Compound, Space group, System, expt., Functional, Remark, Result
RuN2, Pnnm, at a pressure of 9 GPa, -, HSE06, -, density of states N(E) averaged over approximately EF ± 0.2 eV 0.223 states/eV per atom
Sr2CdO3, Immm, -, -, SCAN+rVV10, doubtful, hole effective mass (harmonic mean over directions) 1.143 m_e
BaSrBi2B2S8, Cm, -, -, PET-MAD-S 1.6 (machine-learned potential), -, atomic volume 24.7 A^3/atom
Sc4Co, I4/m, -0.5% biaxial strain in the (100) plane, -, r2SCAN, -, c 3.207 Å; D_calc 3.807 g cm⁻³; mean distance to the closest neighbouring atom 2.687 Å; shortest Co–neighbor distance in the first coordination shell 2.678 Å; d_max from Co to its first coordination shell 2.700 Å; strain perpendicular to the (100) plane 0.691 %
TaVB4, P6/mmm, -, -, PET-OMAD-S (machine-learned potential), -, atomic volume 8.4 A^3/atom
KNa2P, R3m, -, -, PBEsol, -, formation energy -0.26 eV/atom
Cu2CdSnSSe3, Cm, -, -, LDA, -, lowest q = 0 optical phonon frequency ν_opt (minus sign if imaginary) 49.70 cm^-1
MgPt6Ga, P4/mmm, -, -, LDA, -, atomic volume 14.6 A^3/atom
WRuAg2, Cmcm, with the lattice vectors of WRuIr2, -, r2SCAN, -, density of states N(E) averaged over approximately EF ± 0.2 eV 0.697 states/eV per atom
MnFeB2, Amm2, (001) plane strained biaxially by +1.5%, -, r2SCAN, -, lowest q = 0 optical phonon frequency ν_opt (minus sign if imaginary) 219.3 cm^-1
V7Cr, I4/mmm, +3% biaxial strain in the (001) plane, -, LDA, -, density of states N(E) averaged over approximately EF ± 0.2 eV 1.658 states/eV per atom; elastic strain energy 21.54 meV/atom; direction-averaged in-plane stress σip (positive for tension) 8.562 GPa
InAl4PAs4, Imm2, -, -, r2SCAN, -, lowest q = 0 optical phonon frequency ν_opt (minus sign if imaginary) 57.20 cm^-1
AuH4WNS4, I-4, -, -, HSE06+D3(BJ), without LO-TO splitting, top zone-centre optical mode 3415 cm^-1
trirutile-type MgTa2O6, -, uniaxially strained by +1.6% along [110], unstrained MgTa2O6 (P42/mnm): volume 11.38 Å³/atom (diffraction), PBEsol, -, atomic volume 11.5 A^3/atom
LiAlTe2O8, C2/m, -, -, PBEsol, -, Hill shear modulus 30.01 GPa; VRH Young's modulus 71.38 GPa; ν_VRH 0.189; longitudinal sound speed in the polycrystalline material 4.133 km/s; polycrystalline transverse sound velocity 2.559 km/s
Ti3ZnC, Pm-3m, -, -, PBEsol, -, room-temperature resistivity 32.2 μΩ·cm
PbSn4Te5, R-3m, -, -, HISS, -, computed lowest direct band-gap energy E_dir 0.467 eV
L10 PtMn, -, uniaxially strained by -0.8% along [001], -, MACE-MPA-0 (machine-learned potential), -, "max. Γ phonon freq. (computed cell) 227.0 cm^-1; elastic strain energy 0.323 meV/atom; uniaxial stress (+ tensile, − compressive) -0.821 GPa"
MgSc2Zr, P4/mmm, -, -, PET-MAD-S 1.6 (machine-learned potential), -, formation energy -0.02 eV/atom
KLuS2, R-3m, -, -, HSE06, -, computed lowest direct band-gap energy E_dir 4.308 eV
NbVWSi6, Fmm2, -, -, PBEsol, without LO-TO splitting, top zone-centre optical mode 412 cm^-1
BeHg2Te3, Cmc21, -, -, MACE-MPA-0+D3(BJ) (machine-learned potential), -, formation energy -0.15 eV/atom
FeP2, I4/mcm, -, -, PET-OMat-S (machine-learned potential), without LO-TO splitting, top zone-centre optical mode 402 cm^-1
Sc3MoRu4, P4/mmm, -, -, PBEsol, -, density of states N(E) averaged over approximately EF ± 0.2 eV 0.517 states/eV per atom; Hill shear modulus 80.48 GPa; VRH Young's modulus 210.2 GPa; elastic modulus C11 306.2 GPa; elastic modulus C12 128.8 GPa; elastic modulus C13 114.2 GPa